Simulation summary

Within HSE, IrFeO3 [P6_3/mmc, hexagonal] is found to have a calculated energy band gap of 1.1 eV.

ZnCuAgGeTe4 [I-4, tetragonal] was studied in HSE, where its calculated energy band gap equals 0.4 eV.

Ca3IrO6 [P21/c] was studied in r²SCAN, where its calculated energy band gap equals 0.7 eV.

NiS [P42/mmc] (no spin) was studied in r²SCAN+rVV10, where its calculated energy band gap equals 0.0 eV. Experimentally, NiS (hexagonal NiAs-type, low-temperature phase, P63/mmc) has a band gap of 0.15 eV (single crystal, optical reflectivity).

Within HSE06+D3, K3Cu4Te4 [P63/mmc] is found to have a calculated energy band gap of 0.0 eV.

NiZnSrO3 [P4/mmm, tetragonal] was studied in r²SCAN+U, where its calculated energy band gap equals 0.0 eV.

Within r²SCAN, GaAuTi2 [I4/mmm, tetragonal] (spin polarisation off) is found to have a calculated energy band gap of 0.0 eV.

Cu2Mn6MgBa3As6Te2 [Imm2, orthorhombic] was studied in HSEsol, where its calculated energy band gap equals 0.5 eV.

Within G0W0 with spin-orbit coupling, SiTeSe [C2/m, monoclinic] is found to have a calculated energy band gap of 2.1 eV.

Within DD-r²SCANH with spin-orbit coupling, TiMgBaTe4 [I-4, tetragonal] is found to have a calculated energy band gap of 1.8 eV.

Fe3CoMgKO8 [P3, trigonal] was studied in HSE, where its calculated energy band gap equals 2.6 eV.

BiPO4 (bismuth phosphate) [Pnma, orthorhombic] was studied in HSE, where its calculated energy band gap equals 5.1 eV. Experimentally, BiPO4 (phase not stated) has a band gap of 4.2 eV (approximate value).